crystal	symmetry	case	method	remark	result	lab value
MgZnSe2	R3m	+3% uniaxial strain along [0001]	PBEsol	-	a 4.051 Å; lattice constant c 20.74 Å; ρ_calc 4.184 g/cm³; average nearest-neighbour interatomic distance 2.489 Å; distance from magnesium to the closest atom in its first coordination shell 2.540 Å; longest Mg bond length in the first coordination shell 2.620 Å	-
InGa2B2P5	I-4m2	-	PBE0	-	calculated E_g (direct) 1.890 eV	-
Pb3MgS4	R-3m	-	PET-MAD-S 1.6 (machine-learned potential)	-	lowest zone-centre optic mode frequency (negative when imaginary) 37.77 cm-1	-
In4Cl3Br	P4/mmm	-	HSEsol	-	calculated E_g (direct) 1.321 eV	-
HgZnSe2	P3m1	+2% uniaxial strain along [0001], other dimensions held	PBEsol	-	lowest zone-centre optic mode frequency (negative when imaginary) 31.60 cm-1	-
PbBi	P4/mmm	-1% biaxial strain in the (110) plane	LDA	-	density of electronic states g(E) within roughly 0.2 eV on either side of the Fermi level 0.530 states/eV per atom; avg. Fermi velocity v_F 10.84 10⁵ m/s	-
AuMnSi	F-43m	-	PBE	-	compression modulus 109 GPa	-
Cu2FeGeS4	I-42m	-0.8% uniaxial strain along [001]	PBE	not the ground state	net magnetization 0.5 μB/atom	-
Ta2WMo2	I4mm	+0.75% biaxial strain in the (001) plane	PBEsol	-	lattice strain Δd/d_0 of the (001) planes -0.546 %	-
gallium selenide (GaSe)	C2/m	-	LDA	doubtful: it relaxed to a cell whose proportions differ from the given one's by over 8%; without LO-TO splitting	highest-frequency Γ mode without LO–TO splitting 301 cm-1	GaSe (ε, P-6m2): highest zone-centre phonon = 308.6 cm⁻¹ (298 K, A1' mode, Raman)
Mg4GeHfO8	P3m1	-	SevenNet-0 (machine-learned potential)	-	G_VRH 18.31 GPa; modulus of elasticity (Hill average) 51.73 GPa; C11 128.6 GPa; C12 76.30 GPa; C13 60.68 GPa; C33 270.1 GPa	-
zinc-blende GaAs	F-43m	-3% uniaxial strain along [001], other dimensions held	GFN1-xTB (tight binding)	-	strain energy per atom 5.581 meV/atom; σ (uniaxial, tension positive) -2.491 GPa	-
Co3Ni3P2As4	Cm	-	r2SCAN	doubtful: it includes the strain energy of another functional's geometry	enthalpy of formation -0.3 eV atom⁻¹	-
Mg2LuTaO6	P4/mmm	-	PBEsol	without LO-TO splitting	highest-frequency Γ mode without LO–TO splitting 846 cm-1	-
LaFe2Si2	I4/mmm	-	PBE	-	density of electronic states g(E) within roughly 0.2 eV on either side of the Fermi level 0.731 states/eV per atom; polarization-averaged intraband plasma energy 3.314 eV; intraband plasma energy for polarisation parallel to the basal plane 2.613 eV; unscreened plasma frequency along c 4.393 eV; direction-averaged ρλ 15.73 10⁻¹⁶ Ω m²; (ρλ)_ab 24.52 10⁻¹⁶ Ω m²	-
CuAu-ordered silver indium selenide	-	-1.5% biaxial strain in the (110) plane	MACE-MPA-0+D3(BJ) (machine-learned potential)	-	volume 28 Å³ per atom	unstrained AgInSe2 (I-42d): volume = 27.00 Å³/atom (diffraction)
palmierite-type strontium orthovanadate	-	-	r2SCAN	-	enthalpy of formation -3.1 eV atom⁻¹	-
BaIn4Ge3	P4/mmm	-	LDA	-	enthalpy of formation -0.2 eV atom⁻¹	-
HfSnS4	Cmmm	-	r2SCAN	-	a 8.496 Å; b 8.622 Å; lattice constant c 3.739 Å; ρ_calc 5.159 g/cm³; average nearest-neighbour interatomic distance 2.506 Å; distance from sulfur to the closest atom in its first coordination shell 2.501 Å	-
gallium telluride (GaTe)	-	2D sheet	HSE06@PBE	-	ionization potential 5.7 eV	-
BaSrHfTiO6	Pmmm	-1% biaxial strain in the (100) plane	PBEsol	-	calculated E_g (direct) 2.502 eV	-
Y3AlO6	R3	-0.8% biaxial strain in the (0001) plane	r2SCAN	-	calculated energy gap 5.4 eV	-
TaVS2Se2	-	2D sheet, on the lattice of TaNbS2Se2	HSE06	-	net magnetization 0.3 μB/atom	-
Sr2Pd4As2SbP	P4mm	+2.4% biaxial strain in the (100) plane	PBE	-	volume 21 Å³ per atom	-